K2NaInBi2 (space group Ibam) by r2SCAN+rVV10 → shear modulus 10.3 GPa, elastic modulus 26.1 GPa, lateral contraction ratio ν 0.27, calculated density 4.94 g/cm3, incompressibility K 18.8 GPa, universal elastic anisotropy (AU) 0.44
EuCr(PO4)2 (space group C2/c) by r2SCAN+U → per-atom electron population of the occupied Eu(5d) states 1.0, occupied Eu 5d band center relative to the Fermi level -4.26 eV, per-atom electron population of the occupied Eu(4f) states 6.4, occupied Eu 4f band center relative to the Fermi level -1.10 eV, per-atom electron population of the occupied Cr(3d) states 4.0, occupied Cr 3d band center relative to the Fermi level -2.74 eV
TlCuPdCl6 (space group C2) by r2SCAN+rVV10 → CBM effective mass 2.30 m_e
DyNiIn2 (space group Cmcm) by r2SCAN meta-GGA → unscreened free-carrier plasma energy ħω_p 3.75 eV, lowest of the three principal unscreened plasma energies 3.18 eV, lowest plasmon frequency 12.85 eV, negative of the ratio of the real to the imaginary part of the permittivity at 633 nm 0.02, solar-weighted absorptance of an optically thick sample 44 %, VLT (10 nm film) 26 %
Yb(CO3)(OH) (space group P2_12_12_1) by r2SCAN meta-GGA → m*h,a 5.7 m_e, hole eff. mass (b direction) 27 m_e, m*h,∥c 27 m_e
Zr6Ni20P13 (space group P-6) by r2SCAN meta-GGA → unscreened free-carrier plasma energy ħω_p 1.69 eV, lowest of the three principal unscreened plasma energies 1.17 eV, lowest plasmon frequency 20.65 eV, solar-weighted absorptance of an optically thick sample 47 %, VLT (10 nm film) 28 %, spectral width of the hyperbolic regime 0.00 eV
ZrCr2 (space group Cmcm) by r2SCAN meta-GGA → magnetization M 0.0 μ_B/atom
Ba3Sc2Bi4 (space group C2/m) by r2SCAN+rVV10 → mh* at 5° from [10−1] 0.57 m_e, hole eff. mass (b direction) 0.98 m_e, mh* at 20° from [101] 1.5 m_e
Hf5GaSb3 (space group P6_3/mcm) by r2SCAN meta-GGA → shear modulus 73.5 GPa, elastic modulus 185 GPa, lateral contraction ratio ν 0.26, calculated density 12 g/cm3, incompressibility K 128 GPa, universal elastic anisotropy (AU) 0.14; vs experimental value: density = 12.398 g/cm³ (hexagonal, X-ray density)
MgSc5S6 (space group C2/m) by r2SCAN meta-GGA → CIELAB lightness L* 80, CIELAB a* -4, CIELAB yellow-blue coordinate b* 66, chroma (C*ab) 66
Nd2As4O9 (space group P-1) by r2SCAN shifted to the HSE06 gap → long-wavelength limit of the optical refractive index n∞ 1.93, optical permittivity ε_opt 3.74, index of refraction n for 589 nm light 1.98, double refraction at long wavelengths 0.062, birefringence Δn at 589 nm 0.068, Abbe's number 31
HfZrRhCu (space group F-43m) by r2SCAN meta-GGA → average net Bader charge per Hf atom 1.48 e, average net Bader charge per Zr atom 1.49 e, average net Bader charge per Rh atom -2.00 e, average net Bader charge per Cu atom -0.97 e
V5B2As (space group I4/mcm) by r2SCAN meta-GGA → magnitude of CQ(As) 42.3 MHz, highest zero-field quadrupole resonance frequency of the As nuclei 21.1 MHz
SrIr2 (space group Fd-3m) by HSE06 hybrid DFT → computed E_gap 0.0 eV; vs experimental value: band gap = 0 eV (a metal, no gap)
BaAg2SnF8 (space group P2/m) by r2SCAN meta-GGA → density-of-states mass of conduction electrons 0.55 m_e, effective density of states at the conduction band edge at room temperature 1e+19 per cm³, CB1–CB2 separation 2.71 eV, hole eff. mass 7.2 m_e, mdh* 11 m_e, effective density of states in the valence band at room temperature 9.1e+20 per cm³
CaMg5Pd2 (space group Immm) by r2SCAN meta-GGA → density of electronic states at εF 0.50 per eV per atom